DFT results

[PET-OMat-S (machine-learned potential)] orthorhombic gallium in Cmcm, 9 GPa (remark: doubtful: it relaxed to a cell whose proportions differ from the given one's by over 8%): cell volume per atom = 16.7 Å^3/atom; vs lab value: Ga (Cmcm) at ambient pressure: volume 18.68 Å³/atom (257 K, diffraction)
[N12] monoclinic Be₂Si₂P₃Bi in C2: cell volume per atom = 18.1 Å^3/atom
[HSE] tetragonal CuAgY₂ in P4/mmm: Debye temperature from elastic constants = 267.2 K
[rVV10] monoclinic ordered TiS₀.₅Se₀.₅Te in Pm, using the Hf₂SSeTe₂ cell parameters (remark: without LO-TO splitting): highest Γ-point phonon frequency = 284 cm^-1